According to HSE06@PBE, Cs2CdPbBr6 (space group P4/mmm, #123) (m/n superlattice, m = 2, n = 2) has a calculated band gap Eg of 0.9 eV.

At the PBE+D3(BJ) level, GeSe2 (space group P-3m1) shows a volume of 22 A^3/atom.

At the DFT-PBE level, Ti2TaAlC2 (space group P6_3/mmc, #194) (remark: doubtful: it includes the strain energy of another functional's geometry) shows an E_form of -0.8 eV atom⁻¹.

According to DFT-PBE, ZrNbN2 (space group P4/mmm, #123) has an a-axis lattice constant of 3.187 Å, a unit-cell edge length c of 4.509 Å, a D_calc of 7.692 g/cm^3, a nearest-neighbor distance averaged over all atoms of 2.254 Å and an average distance from N to its 6 nearest neighbors of 2.254 Å.

According to SevenNet-l3i5 (machine-learned potential), Ni2MnFe (space group P-6m2, #187) (m/n superlattice, m = 1, n = 1) has a B0 of 183 GPa.

At the DFT (LDA) level, Fe4NiPtB6 (space group Amm2, #38) (m/n superlattice, m = 1, n = 1) shows a largest atomic spin magnetic moment of 0.695 Bohr magnetons.

At the TPSS level, TiAl (space group P-6m2) (1 + 1 superlattice) (remark: doubtful: the average over energy may be far from the value at the Fermi level itself, and can even change the other way) shows a DOS within ~0.4 eV of EF of 1.051 states/eV per atom.

At the SevenNet-0+D3(BJ) (machine-learned potential) level, CaMgCd2Cl8 (space group P2/m, #10) (m/n superlattice, m = 1, n = 1) shows an E_form of -1.8 eV atom⁻¹.

At the DFT-PBE level, IrPd (space group Pmmm, #47) (m/n superlattice, m = 3, n = 3) (remark: doubtful: it includes the strain energy of another functional's geometry) shows an E_form of 0.1 eV atom⁻¹.

At the DFT-PBEsol level, SrCaN (space group P2/m, #10) (m/n superlattice, m = 1, n = 1) shows a calculated band gap Eg of 0.0 eV.

At the SCAN level, IrPt (space group P-3m1, #164) (m/n superlattice, m = 2, n = 2) shows a DOS within ~0.4 eV of EF of 1.256 states/eV per atom.

At the DFT-PBEsol level, BaSrO4 (space group Amm2) (1 + 1 superlattice) shows a calculated band gap Eg of 2.3 eV.

At the DFT-PBEsol level, CdHgO2 (space group P3m1, #156) shows an E_form of -0.6 eV atom⁻¹.

According to PBE+D3(BJ), a sheet of InS (indium(II) sulfide) (bilayer, 0° twist, S atop S) has an electron affinity of 4.6 eV.

According to DFT-PBE, Ni (nickel) (space group Fm-3m, #225) has a DOS within ~0.4 eV of EF of 1.551 states/eV per atom, an electron spin polarization in an energy window around EF of -68.50 %, a largest atomic spin magnetic moment of 0.650 Bohr magnetons, a Drude plasma energy ħω_p averaged over directions of 6.987 eV and a (ρλ)_avg over directions of 4.169 10⁻¹⁶ Ω m². As measured, it has an ordered moment of 0.6 μB (fcc, for Ni, 0 K, neutron diffraction) and a plasma energy of 4.9 eV. As measured, Ni (Fm-3m) has a product of resistivity and mean free path of 18.3 10⁻¹⁶ Ω m² (film, 295 K, by Fuchs' model, Fuchs-Sondheimer fit of resistivity against thickness).

According to DFT-r2SCAN, MgGeAsP (space group P-4, #81) (m/n superlattice, m = 2, n = 2) has a hole effective mass (harmonic mean over directions) of 0.249 m_e.